With an optimally tuned hybrid with spin-orbit coupling, we obtain for Ga3SiCN3 [Pmn21] a theoretical band gap of 3.84 eV.
Calculations on VRb2O3 [Cmce] with r2SCANh yield a theoretical band gap of 2.04 eV.
With HSE06 hybrid DFT, we obtain for Be2Ge2AsP3 [C2] a theoretical band gap of 1.47 eV.
Calculations on RbCO2N5 [Cc] with HSE06 hybrid DFT yield a theoretical band gap of 4.19 eV.
Calculations on In2CuAsSe2 [I-4m2] with HSE06 hybrid DFT yield a theoretical band gap of 0.52 eV.
With HSE06 hybrid DFT, we obtain for 14H-silicon carbide [P3m1] a theoretical band gap of 2.69 eV. In the lab, SiC (4H polytype, P63mc) shows a band gap of 3.26 eV.
With an optimally tuned hybrid with spin-orbit coupling, we obtain for Ta2Bi4O11 [P-1] a theoretical band gap of 3.90 eV.
Calculations on Mg2HgCdS4 [I-42m] with HSE06 hybrid DFT yield a theoretical band gap of 2.59 eV.